Simulation summary

Mo₄S₂Se₃Te₃ in Pm / r2SCAN meta-GGA / DOS near E_F (about ±0.4 eV) 0.317 states/eV per atom
TaNb₃ in Fm3̄m / DFT (PBE) / DOS near E_F (about ±0.4 eV) 1.334 states/eV per atom
Si₄CGe₃ in Amm2, P_Ge defect (site 2 of 2), 1 out of 12 / GFN1-xTB (tight binding) / DOS near E_F (about ±0.4 eV) 0.120 states/eV per atom
TiRu₃O₈ in Cmmm, N_O defect (site 3 of 3), 1 out of 16 / DFT (PBE) / DOS near E_F (about ±0.4 eV) 0.572 states/eV per atom
rock-salt zinc sulfide in Fm3̄m / DFT-LDA (remark: doubtful) / DOS near E_F (about ±0.4 eV) 0.145 states/eV per atom
NbSe₂ (niobium diselenide) in P6₃/mmc / DFT (PBE) (remark: doubtful) / DOS near E_F (about ±0.4 eV) 0.709 states/eV per atom
La₂Al₃In in Pmm2 / r2SCAN meta-GGA / DOS near E_F (about ±0.4 eV) 0.484 states/eV per atom
TaWSSe₃ in P3m1, neutral Vac_Ta defect, periodic cell with 24 atoms / optB88-vdW / DOS near E_F (about ±0.4 eV) 0.308 states/eV per atom
Mg₆GaSb in Pmm2, neutral Mg_Sb defect, periodic cell with 32 atoms / rSCAN / DOS near E_F (about ±0.4 eV) 0.418 states/eV per atom
MgMn₆Sn₆ in P6/mmm / r2SCAN+rVV10 / DOS near E_F (about ±0.4 eV) 0.633 states/eV per atom / spin polarization near E_F -43.18 % / maximum local spin moment 3.593 μB [experimental value: ordered moment = 2.32 μB (powder, for Mn, 2 K, neutron diffraction)]
SbNbTe4 in P2/m, Sn substituting for Nb, 1 in 4 / DFT (PBE) / DOS near E_F (about ±0.4 eV) 0.496 states/eV per atom
LaB₁₂Pb in P4/mmm / DFT-LDA / DOS near E_F (about ±0.4 eV) 0.084 states/eV per atom